Calculated properties

rhombohedral ZnSiN2 in R3m, #160, biaxially strained by -1.6% in the ordered crystal's own (0001) plane
functional: PBE
lattice parameter a: 3.040 Å
length of lattice vector c: 15.80 Å

AlBN2, slab cut parallel to the (11-20) plane, ~7 Å thick ({110} of the parent cubic lattice), outermost Al replaced by As
functional: LDA
electron affinity (EA): 3.73 eV

cubic InP in F-43m, #216, neutral hydrogen at an interstitial site, indium-rich, 32 atoms/cell
functional: PBE+D4
remark: doubtful: it includes the strain energy of another functional's geometry
defect formation enthalpy ΔH_f: 1.57 eV

cubic AuLi3 in Fm-3m, #225, nickel substitutional on gold, substitution level 1/8
functional: PW91
substitution energy: 1.97 eV

orthorhombic BaCl2
functional: rVV10
remark: doubtful: it includes the strain energy of another functional's geometry
formation enthalpy: -2.85 eV per atom
experiment: formation enthalpy = -855 kJ/mol (298 K)

GeSi3O8 in C2, Ga substituting for Si (site 1 of 2), 1 in 12
functional: r²SCAN+D3(BJ)
net μ_spin per cell: 1 Bohr magnetons
maximum atom-resolved spin moment: 0.164 Bohr magnetons

Y2ZnSe4 in Fd-3m
functional: PBEsol
formation enthalpy: -1.50 eV per atom

tetragonal Rb2ClI in P4/mmm, #123, sulfur substitutional on chlorine, substitution level 1/8
functional: MACE-MPA-0 (machine-learned potential)
substitution energy: 2.73 eV

tetragonal SeS(001) in P4/mmm, #123, 16.5 Å thick film
functional: WC
remark: doubtful: it includes the strain energy of another functional's geometry
specific surface energy: 0.13 J m⁻²

orthorhombic Mo2GeSi3(010) in Amm2, #38, 6.8 Å thick film
functional: PBEsol
average nearest-neighbor distance ⟨d_NN⟩: 2.556 Å
film thickness t from the outermost nuclear positions: 4.851 Å
shortest nearest-neighbor distance: 2.482 Å

alpha-cristobalite SiO2(100) in P4_12_12, #92, 7.6 Å thick film
functional: Tersoff (force field)
specific surface energy: 1.28 J m⁻²
experiment: SiO2 (amorphous): mean surface energy = 0.26 J/m² (296 K, total surface energy, anhydrous, heat of solution)

tetragonal Rb2CdI4 in I4/mmm, #139
functional: PBEsol
V/N: 44.4 Å^3/atom

PdPt2Ni in Pmmm, (110) surface, 6.7 Å film
functional: EAM (force field)
specific surface energy: 2.07 J m⁻²

orthorhombic Ba2OI2 in Ibam, #72
functional: B3LYP
computed widest gap in the density of states around E_F: 4.288 eV
computed HOMO-LUMO energy gap ΔE_HL: 4.288 eV

orthorhombic ScNbB2(100) in Pmn2_1, #31, 9.5 Å thick film
functional: PBE
specific surface energy: 2.50 J m⁻²

rhombohedral CdZn4S5 in R3m, #160
functional: Stillinger-Weber (force field)
elastic stiffness coefficient c44: 25.04 GPa

L12 Fe3Pt
functional: PBE
lattice parameter a: 3.732 Å
experiment: a = 3.87 Å (diffraction)

orthorhombic WMo in Imma, #74
functional: MACE-MPA-0 (machine-learned potential)
V/N: 15.9 Å^3/atom

rhombohedral GeSb2Se2Te2 in R3m, #160, two-dimensional crystal, 2-layer stack
functional: optB88-vdW
remark: doubtful
ionisation energy: 4.85 eV

monoclinic Sn4Si4C5Ge3 in Pm, #6, phosphorus substitutional on carbon (next to 3 Si), 10% P-doped
functional: PBEsol
remark: doubtful: the cells may differ in a second way, such as a distortion that only some of them made, so their differences needn't come from the stated change
density of electronic states g(E) within roughly 0.4 eV on either side of the Fermi level: 0.170 states/eV per atom

RhPt in P4/mmm, (110) surface, 7.7 Å film
functional: PBEsol
density of electronic states g(E) within roughly 0.2 eV on either side of the Fermi level: 1.606 states/eV per atom

rock-salt MgSe in Fm-3m, (110) surface, 3.9 Å film
functional: MACE-MPA-0+D3(BJ) (machine-learned potential)
specific surface energy: 0.76 J m⁻²

rhombohedral Al2O3 in R3m, #160, zinc substitutional on aluminum (6-fold site), substitution level 1/14
functional: LDA
remark: doubtful: it includes the strain energy of another functional's geometry
substitution energy: 5.52 eV

tetragonal Pb2CO3Br2 in P4/mbm, #127, tellurium substitutional on bromine (13-fold site), substitution level 1/8
functional: PBEsol
substitution energy: 2.63 eV

CrAs, slab cut parallel to the (010) plane, roughly 7 Å in thickness, outermost As sites occupied by Sb
functional: LDA
density of electronic states g(E) within roughly 0.2 eV on either side of the Fermi level: 0.798 states/eV per atom
spin polarization near the Fermi level: 35.71 %
maximum atom-resolved spin moment: 2.710 Bohr magnetons

rhombohedral MgZn4O5 in R3m, #160, aluminum substitutional on zinc (site 3 of 4), substitution level 1/12
functional: PBE
lattice parameter a: 3.266 Å
length of lattice vector c: 39.85 Å
mean dopant-site bond length (CN = 4): 1.816 Å
ΔV_atom/V_atom: -0.150 %

SnPtS4, two-dimensional crystal
functional: HSE06
computed band gap: 2.19 eV

tetragonal CdZn4Se5(100) in I-4m2, #119, 4.0 Å thick film
functional: LDA
average nearest-neighbor distance ⟨d_NN⟩: 2.364 Å
film thickness t from the outermost nuclear positions: 2.608 Å
shortest nearest-neighbor distance: 2.341 Å

monoclinic ZrSnS4 in P2/m, #10, two-dimensional crystal, 4-layer stack
functional: HSE03
ionisation energy: 6.91 eV

monoclinic Mo3Ag2(100) in C2/m, #12, 20.4 Å thick film
functional: r²SCAN+SOC
density of electronic states g(E) within roughly 0.2 eV on either side of the Fermi level: 0.643 states/eV per atom

corundum-type Rh2O3(0001), 14.0 Å thick film
functional: r²SCAN+D3(BJ)
specific surface energy: 1.86 J m⁻²

monoclinic Sc5InN6 in C2/m, #12
functional: PET-MAD-S 1.6 (machine-learned potential)
K_0: 192 GPa